Simulation summary

ZrAuCu in P-6m2, hexagonal by GGA-PBEsol => mean atomic volume 16.5 Å³ per atom
MgBePH in P3m1, trigonal by HSEsol => mean atomic volume 11.8 Å³ per atom
CaAg2Ge in R-3m, rhombohedral by GGA-PBEsol => mean atomic volume 21.0 Å³ per atom
ordered Na0.5Li0.5CsS in C2/m, monoclinic by r²SCAN => mean atomic volume 34.1 Å³ per atom
CaCdZn2S4 in Amm2, orthorhombic, uniaxial strain ε = -1.5% along [100] by PET-MAD-S 1.6 (machine-learned potential) => mean atomic volume 23.4 Å³ per atom
ordered Sn0.25Ge0.25Si0.5O2 in Cmmm, orthorhombic by r²SCAN+rVV10 => mean atomic volume 9.1 Å³ per atom
Cu2InGaO4 in C2/m by r²SCAN+rVV10 => mean atomic volume 12.1 Å³ per atom
TiFeIrIn in F-43m by GGA-PBEsol => mean atomic volume 14.5 Å³ per atom
Pb2NiN2 in Fmmm by SevenNet-l3i5 (machine-learned potential) => mean atomic volume 18.4 Å³ per atom
Ir2CoAl3 in P4/mmm by HSE06 => mean atomic volume 12.8 Å³ per atom
ordered Sc0.75In0.25N in Pm-3m, cubic, uniaxial strain ε = -3% along [111] by MACE-MPA-0+D3(BJ) (machine-learned potential) => mean atomic volume 11.3 Å³ per atom
Sr2CuSn3 in Cm by r²SCAN => mean atomic volume 27.8 Å³ per atom
Na2HgS2 in I4/mmm, tetragonal by N12 => mean atomic volume 25.6 Å³ per atom
K4GaBr5 in I4, tetragonal, +1% (001) biaxial strain by PET-MAD-S 1.6 (machine-learned potential) => mean atomic volume 36.3 Å³ per atom
ordered Cs0.5K0.5LiSnS2 in Cm, monoclinic by PET-OMAD-S (machine-learned potential) => mean atomic volume 26.9 Å³ per atom
BeAg2SiS4 in I-4, tetragonal by PET-OMAD-S (machine-learned potential) => mean atomic volume 18.6 Å³ per atom
monoclinic Cu2SiS3, uniaxial strain ε = +3.6% along [001] by HSE06 => mean atomic volume 18.1 Å³ per atom
BiMoN3 in Cmcm, orthorhombic by SevenNet-l3i5 (machine-learned potential) => mean atomic volume 15.3 Å³ per atom
Zr2WTiSi4 in Pm, monoclinic by MACE-MPA-0 (machine-learned potential) => mean atomic volume 16.0 Å³ per atom
L21 YPd2Sn, P = 10 GPa by HSE06 => mean atomic volume 17.9 Å³ per atom [lab value: YPd2Sn (Fm-3m) at ambient pressure: volume 18.96 Å³/atom (diffraction)]
NaSrCO3F in P-6m2, hexagonal by r²SCAN => mean atomic volume 15.4 Å³ per atom
ordered Ba0.25Sr0.75O in Pm-3m, cubic, -2% (001) biaxial strain by LDA+SOC => mean atomic volume 16.8 Å³ per atom
Gd3ScO in Pm-3m, at 6 GPa by HISS (remark: not the ground state) => mean atomic volume 23.0 Å³ per atom
Mg2Zn4TeSSe4 in C2/m, monoclinic by HISS => mean atomic volume 19.8 Å³ per atom
CeSnO4 in P4/mmm by PBE0 => mean atomic volume 12.0 Å³ per atom
HfNbSi2As2 in P4mm, tetragonal by MS1 => mean atomic volume 16.7 Å³ per atom
rutile VO2 in P42/mnm, +1% uniaxial strain along [110] by PET-OMat-S (machine-learned potential) => mean atomic volume 10.4 Å³ per atom [lab value: unstrained VO2 (P42/mnm): volume 9.77 Å³/atom (diffraction)]
BiGaO3 in Cm, at 3 GPa by SevenNet-0+D3(BJ) (machine-learned potential) => mean atomic volume 12.7 Å³ per atom
Ir2NiGa in P4/mmm, tetragonal by HSE06 => mean atomic volume 12.9 Å³ per atom
Rh2In3 in P-3m1, trigonal by PET-OMat-S (machine-learned potential) => mean atomic volume 19.7 Å³ per atom
ZrNb4VN6 in R3, rhombohedral by PET-OMat-S (machine-learned potential) => mean atomic volume 10.8 Å³ per atom
ordered Mg0.75Cd0.25As2 in C222, orthorhombic by r²SCAN => mean atomic volume 24.5 Å³ per atom